Crystal  Theory  P-wave velocity [km/s]  Transverse sound velocity [km/s]  Θ_D [K]  lab value
B1 LiF  SCAN  7.59  4.63  764  longitudinal speed of sound = 7.323 km/s (isotropic speed), transverse speed of sound = 4.285 km/s (rock salt, 297 K, adiabatic, Hill average from single-crystal constants, resonance), Debye temperature = 730 K (approximate, at or below 40 K)